Formula & Symmetry & Theory & Remark & Result & experiment \\
\hline
Rb6O2BrCl & Cmmm & HSE & - & computed least direct gap 1.84 eV; computed band gap with spin-orbit coupling 1.85 eV & - \\
Cs2MoI2Cl4 & I4/mmm & HSE & - & computed least direct gap 1.33 eV & - \\
As$_2$CeMnO$_8$ & I$\bar{4}$m2 & HSE & - & computed least direct gap 2.77 eV & - \\
Ti6CBr12 & P-1 & HSE & - & computed least direct gap 1.75 eV & - \\
Cl$_6$Cs$_2$P & Fm$\bar{3}$m & HSE & - & computed least direct gap 1.07 eV & - \\
CoO$_4$Ru & Pnc2 & HSE & - & computed least direct gap 0.91 eV & - \\
Cl$_5$Cs$_2$FTc & I4mm & r²SCAN+rVV10 & - & computed least direct gap 2.15 eV & - \\
Cl$_6$NiU & C2/m & HSE & - & computed least direct gap 3.06 eV & - \\
HgZnS2 & Pmn21 & HSE & - & computed least direct gap 1.48 eV; computed band gap with spin-orbit coupling 1.48 eV; computed least direct gap with spin-orbit coupling 1.48 eV & - \\
CdCl$_2$·2H$_2$O & C2/m & HSE & - & computed least direct gap 5.27 eV; computed band gap with spin-orbit coupling 5.22 eV & - \\
AgBr$_6$Na$_2$Pm & R3 & HSE & 4f levels left out & computed least direct gap 4.59 eV & - \\
triclinic calcium arsenate fluoride apatite & - & HSE & - & computed least direct gap 6.25 eV; computed band gap with spin-orbit coupling 6.23 eV & - \\
I$_2$S$_2$SmY & Pmm2 & HSE & 4f levels left out & computed least direct gap 3.53 eV; computed band gap with spin-orbit coupling 3.35 eV; computed least direct gap with spin-orbit coupling 3.35 eV & - \\
Ba4Sn3O10 & Cmce & HSE & - & computed least direct gap 4.68 eV; computed band gap with spin-orbit coupling 4.66 eV; computed least direct gap with spin-orbit coupling 4.68 eV & - \\
YZr5O12 & P1 & HSE & - & computed least direct gap 2.25 eV & - \\
ClO$_2$RbSe & P2$_1$/m & HSE & - & computed least direct gap 3.09 eV; computed band gap with spin-orbit coupling 3.09 eV & - \\
ordered RbI$_{0.5}$Br$_{1.5}$ & P4$_2$/nmc & HSE & - & computed least direct gap 2.22 eV; computed band gap with spin-orbit coupling 2.17 eV; computed least direct gap with spin-orbit coupling 2.20 eV & - \\
Cd$_3$O$_6$S & P$\bar{1}$ & HSE & - & computed least direct gap 3.29 eV; computed band gap with spin-orbit coupling 3.15 eV & - \\
Sm5O4(SeO3)2Cl3 & C2/m & HSE & 4f levels left out & computed least direct gap 5.37 eV & - \\
Al$_2$MnPo$_4$ & I$\bar{4}$2m & r²SCAN+rVV10 & - & computed least direct gap 0.87 eV; computed band gap with spin-orbit coupling 0.35 eV & - \\
PbMnO(BO3) & Pnma & HSE & - & computed least direct gap 2.53 eV; computed band gap with spin-orbit coupling 2.25 eV & - \\
AcCuSSe & P2$_1$/c & r²SCAN & - & computed least direct gap 1.24 eV; computed band gap with spin-orbit coupling 1.20 eV & - \\
Br$_8$Fe$_2$V & C2/m & HSE & - & computed least direct gap 1.97 eV & - \\
green phase Er211 & - & r²SCAN+U & 4f levels left out & computed least direct gap 2.15 eV & - \\
platinum(IV) sulfide (PtS$_2$) & P6$_3$mc & HSE & - & computed least direct gap 1.91 eV; computed band gap with spin-orbit coupling 1.63 eV; computed least direct gap with spin-orbit coupling 1.95 eV & PtS2 (P-3m1): band gap = 0.7 eV (powder, quoted from Hulliger) \\
BiCa$_2$F & P2$_1$/c & HSE & - & computed least direct gap 1.56 eV; computed band gap with spin-orbit coupling 1.13 eV; computed least direct gap with spin-orbit coupling 1.13 eV & - \\
Br$_5$Hg$_2$Li & P1 & r²SCAN+rVV10 & - & computed least direct gap 2.36 eV; computed band gap with spin-orbit coupling 2.26 eV & - \\
Br$_2$FK$_3$ & Pnma & r²SCAN+rVV10 & - & computed least direct gap 4.98 eV & - \\
KVO$_2$(SeO$_4$)·3H$_2$O & P2$_1$ & HSE & - & computed least direct gap 4.60 eV; computed band gap with spin-orbit coupling 4.59 eV & - \\
Cl$_8$Fe$_2$KTl & C2/m & HSE & - & computed least direct gap 3.37 eV; computed band gap with spin-orbit coupling 3.29 eV & - \\
BaP2 & C2/m & HSE & - & computed least direct gap 0.58 eV; computed band gap with spin-orbit coupling 0.38 eV; computed least direct gap with spin-orbit coupling 0.58 eV & - \\
GeLiNiY & F$\bar{4}$3m & HSE & - & computed least direct gap 1.19 eV; computed band gap with spin-orbit coupling 0.75 eV & - \\